## hexagonal Na2AgAuS2 [P-6m2]
HSE06 results
computed Eg: 0.00 eV

## tetragonal strontium thioaluminate (SrAl2S4) [I422]
PET-OMat-S (machine-learned potential) results
lowest Γ-point phonon frequency excluding acoustic modes (imaginary reported as negative): 57.18 cm^-1

## BN [F-43m], +1.5% shear strain between [110] and [001]
PET-OMat-S+D3(BJ) (machine-learned potential) results
strain energy: 1.571 meV per atom
shearing stress: 6.104 GPa

## tetragonal SrGa2SiN4 [I-42m], with the lattice vectors of CaGa2SiN4
M05-2X results
computed minimum direct band gap: 6.508 eV

## monoclinic Ta4Ge3Sn [Pm]
r2SCAN+SOC results
ΔHf: 0.19 eV per atom

## tetragonal Rb2Na2SeTe [P4mm]
PBEsol results
remark: doubtful
reciprocal of the direction-averaged inverse hole effective mass: 1.025 m_e

## trigonal zinc sulphide (ZnS) [P3m1], biaxial ε∥ = +1%, (10-10) plane
PET-MAD-S 1.6 (machine-learned potential) results
average volume per atom: 19.8 Å3/atom
measured: unstrained ZnS (16-layer polytype, P63mc): volume = 19.78 Å³/atom (diffraction)

## hexagonal Pd2Si3 [P6_3/mmc]
HSE06 results
N(E) within ~0.2 eV of EF: 0.215 states/eV per atom

## M'-lutetium tantalate
PBEsol results
remark: without LO-TO splitting
highest optical phonon frequency at Γ: 805 cm^-1

## tetragonal SrCdO2 [P4/mmm]
r2SCAN results
computed minimum direct band gap: 0.906 eV

## triclinic LuMoO4Cl [P-1]
PET-OMat-S (machine-learned potential) results
average volume per atom: 17.0 Å3/atom

## rhombohedral SrPdH6 [R-3m], -2.25% [0001] uniaxial strain
PBEsol results
static relative permittivity: 14.1

## rhombohedral ScSbFe2O6 [R3]
PET-OMat-S (machine-learned potential) results
remark: not the ground state
lowest Γ-point phonon frequency excluding acoustic modes (imaginary reported as negative): 144.1 cm^-1

## hexagonal MgTi5 [P-6m2]
HSE06 results
lowest Γ-point phonon frequency excluding acoustic modes (imaginary reported as negative): 55.66 cm^-1

## monoclinic Y2Sc2Se3S [Pm], biaxial ε∥ = -1%, (001) plane
PBEsol results
remark: without LO-TO splitting
highest optical phonon frequency at Γ: 338 cm^-1

## hexagonal YCo3B2 [P6/mmm], under 20 GPa
LDA results
remark: without LO-TO splitting
highest optical phonon frequency at Γ: 727 cm^-1

## Ca4Sc6O13 [I-43m]
r2SCAN results
remark: doubtful
reciprocal of the direction-averaged inverse hole effective mass: 6.962 m_e

## Al4NP2As [P-4m2], on the lattice of Ga4NP2As
HSE06 results
computed minimum direct band gap: 1.610 eV

## trigonal SnGe4C [P3m1]
GAM results
average volume per atom: 23.1 Å3/atom

## Pb2SnSe2Te [P-3m1], +3% biaxial strain in the (10-10) plane
r2SCAN+SOC results
strain energy: 12.76 meV per atom
average in-plane stress (tensile positive): 2.186 GPa

## hexagonal magnesium boron nitride (Mg3BN3) [P6_3/m], under 9 GPa
PBEsol results
remark: without LO-TO splitting
highest optical phonon frequency at Γ: 1058 cm^-1

## triclinic Sb4Te4SeS3 [P1]
HSE06 results
remark: doubtful: the cells may differ in a second way, such as a distortion that only some of them made, so their differences needn't come from the stated change
computed Eg: 1.32 eV

## BaMgAsH [P3m1]
HSE06 results
computed minimum direct band gap: 2.948 eV

## tetragonal AuPd2Sn [P4/mmm], with the lattice vectors of AuAg2Sn
N12 results
ab-plane ρ × λ: 14.07 10⁻¹⁶ Ω m²
product of resistivity and electron mean free path along the c direction: 8.961 10⁻¹⁶ Ω m²